DFT results

We ran DFT-PBE on ZrSiO$_{4}$ (space group Imm2, No. 44) and found that its m$_{e}$* is 0.68 m_0.
We ran DFT-PBEsol on ScPb2SbO6 (space group P4/mmm) (-2% uniaxial strain along [110]) and found that its m$_{e}$* is 0.28 m_0.
We ran PBE+SOC on an isolated sheet of ordered Sn$_{0.25}$Ge$_{0.75}$Se and found that its m$_{e}$* is 0.20 m_0.
We ran DFT-PBEsol on SnPbSTe (space group R3m) and found that its m$_{e}$* is 0.54 m_0.
When monoclinic BeHgZn2Te4 (space group Pm) is calculated with DFT-PBEsol, the m$_{e}$* is 0.09 m_0.
When ScAlO$_{3}$ (space group R32, No. 155) (under biaxial strain of +1.5% in the (11$\bar{2}$0) plane, other dimensions fixed) is calculated with DFT-PBEsol, the m$_{e}$* is 1.72 m_0.
We ran DFT-PBEsol on CsCu$_{2}$I$_{3}$ (space group Cmcm, No. 63) and found that its m$_{e}$* is 0.25 m_0.
When MgGeO$_{3}$ (space group R32, No. 155) ((11$\bar{2}$0) in-plane biaxial strain of -1.6%) is calculated with DFT-r2SCAN, the m$_{e}$* is 0.34 m_0.
We ran mBJ on SrPbTi$_{2}$O$_{6}$ (space group P4/mmm, No. 123) ((001) in-plane biaxial strain of +1.5%) and found that its m$_{e}$* is 0.85 m_0.
We ran DFT (LDA) on Pb$_{3}$ZrTi$_{2}$O$_{9}$ (space group P4mm, No. 99) (+0.5% uniaxial deformation along [001]) and found that its m$_{e}$* is 0.78 m_0.
As measured, CuI (F-43m) has an electron mass of 0.3 m_e (quoted handbook value). When zinc-blende CuI is calculated with rSCAN, the m$_{e}$* is 0.18 m_0.
When In2Ga3AsN4 (space group P1) (+1.6% uniaxial strain along [001]) is calculated with DFT-PBEsol (remark: doubtful: the gap is so narrow that the bands may be inverted), the m$_{e}$* is 0.03 m_0.
We ran DFT-r2SCAN on K$_{2}$AgSbBr$_{6}$ (space group Fm$\bar{3}$m, No. 225) and found that its m$_{e}$* is 0.28 m_0.
Experimentally, unstrained BaTiO3 (phase not stated) has an electron mass of 10 m_e (smallest effective mass, slightly oxygen-deficient). When cubic BaTiO$_{3}$ (-1.2% uniaxial deformation along [110]) is calculated with DFT-PBEsol (remark: doubtful: the result may have an error that comes from the set-up or the analysis), the m$_{e}$* is 0.57 m_0.
When ZrGeO$_{4}$ (space group P$\bar{4}$m2, No. 115) is calculated with GLLB-SC, the m$_{e}$* is 0.33 m_0.
When Pb$_{3}$HfZr$_{2}$O$_{9}$ (space group Cmmm, No. 65) is calculated with DFT-PBE (remark: doubtful), the m$_{e}$* is 0.29 m_0.
When WSeS (space group P-3m1) (+2.4% uniaxial strain along [1-100], other dimensions held) is calculated with PBE+D3(BJ), the m$_{e}$* is 0.42 m_0.
When MnSiN$_{2}$ (space group Pna2$_{1}$, No. 33) is calculated with DFT (LDA), the m$_{e}$* is 2.93 m_0.
We ran GFN1-xTB (tight binding) on B$_{2}$NP (space group Cmm2, No. 35) and found that its m$_{e}$* is 0.79 m_0.
We ran DFT-r2SCAN on 2H-WSe$_{2}$ ((0001) in-plane biaxial strain of +0.75%) and found that its m$_{e}$* is 0.51 m_0.
We ran DFT-PBEsol on ordered PbZr$_{0.5}$Ti$_{0.5}$O$_{3}$ (space group P4mm, No. 99) ((001) in-plane biaxial strain of -1.2%) (remark: doubtful) and found that its m$_{e}$* is 0.82 m_0.
When SnF$_{4}$ (space group I4/mmm, No. 139) ((001) in-plane biaxial strain of -1.6%) is calculated with DFT (LDA), the m$_{e}$* is 0.53 m_0.
When ordered LiTa$_{0.5}$Nb$_{0.5}$O$_{3}$ (space group C2, No. 5) is calculated with SCAN, the m$_{e}$* is 1.78 m_0.
When ordered Ge$_{0.125}$Si$_{0.875}$ (space group R3m, No. 160) (under biaxial strain of -2.25% in the (0001) plane, other dimensions fixed) is calculated with DFT-PBEsol (remark: doubtful: the gap is so narrow that the bands may be inverted), the m$_{e}$* is 0.26 m_0.
We ran DFT-PBE on Pb2SnTiO6 (space group Fm-3m) and found that its m$_{e}$* is 0.30 m_0.
When ordered GaP$_{0.5}$As$_{0.25}$Sb$_{0.25}$ (space group Cm, No. 8) is calculated with DFT-PBEsol (remark: doubtful: the gap is so narrow that the bands may be inverted), the m$_{e}$* is 0.06 m_0.
We ran mBJ on MgPbZnS$_{3}$ (space group P3m1, No. 156) and found that its m$_{e}$* is 0.40 m_0.
We ran DFT-r2SCAN on AlGa3P4 (space group P-43m) and found that its m$_{e}$* is 0.32 m_0.
When ordered Ba$_{0.5}$Sr$_{0.5}$HfO$_{3}$ (space group P4/mmm, No. 123) (+1.2% uniaxial deformation along [001]) is calculated with rev-vdW-DF2, the m$_{e}$* is 0.46 m_0.
We ran DFT-PBE on monoclinic Ge3SSeTe (space group Cm) and found that its m$_{e}$* is 0.20 m_0.
When LaSb$_{3}$O$_{9}$ (space group C222$_{1}$, No. 20) is calculated with DFT-PBEsol, the m$_{e}$* is 0.50 m_0.
We ran rev-vdW-DF2 on MgZnSSe (space group P3m1) and found that its m$_{e}$* is 0.17 m_0.